First-principles data

Compound & Symmetry & Case & Functional & Remark & Result & observed \\
\hline
PtZn$_3$Se$_3$Te & P4/mmm, #123 & - & PET-OMat-S (machine-learned potential) & - & G$_{Hill}$ 32.02 GPa; E$_{VRH}$ 84.09 GPa; stiffness matrix element C11 132.6 GPa; stiffness matrix element C12 47.40 GPa; stiffness matrix element C13 40.58 GPa; stiffness matrix element C33 152.7 GPa & - \\
AlP & - & freestanding sheet & PBE & - & E$_{vac}$ − E$_{VBM}$ 5.35 eV & - \\
Ag$_2$PbSi & P6$_3$/mmc, #194 & - & PBEsol & - & formation enthalpy 0.53 eV per atom & - \\
SnSSe & P3m1, #156 & P3m1 order with 40% unlike pairs & r²SCAN & doubtful: it includes the strain energy of another functional's geometry & formation enthalpy -0.44 eV per atom & - \\
MoTe$_2$ & - & freestanding sheet & PBEsol & - & CBM depth below vacuum 3.74 eV & - \\
BiSbO$_4$ & P$\bar{4}$m2, #115 & - & MACE-MPA-0 (machine-learned potential) & - & volume 13.0 Å^3/atom & BiSbO4 (C2/c): volume 12.86 Å³/atom (293 K, diffraction) \\
LaFe$_3$Si$_2$ & P6/mmm, #191 & no spin & r²SCAN & doubtful: it includes the strain energy of another functional's geometry & ΔE relative to the FM-initialized calculation 360.2 meV per Fe atom & - \\
Si$_{11}$C & Pm, #6 & -1% biaxial strain in the (001) plane & r²SCAN & - & calculated E$_{gap}$ 0.00 eV & - \\
LiSr$_3$VO$_6$ & R$\bar{3}$c, #167 & - & PBE+U & - & unit cell dimension a 9.671 angstrom; c lattice constant 11.06 angstrom & - \\
SnMoS4 & P-6m2 & at 0.5 GPa & r2SCAN+D3(BJ)-ATM & - & volume 20.0 Å^3/atom & - \\
La$_2$ScIn$_9$ & P$\bar{3}$m1, #164 & - & WC & - & DOS within ~0.4 eV of E$_F$ 0.474 states/eV per atom & - \\
WO$_3$ & Cmcm, #63 & - & PBE+D3(BJ) & - & volume 16.3 Å^3/atom & WO3 (P21/c): volume 13.22 Å³/atom (diffraction) \\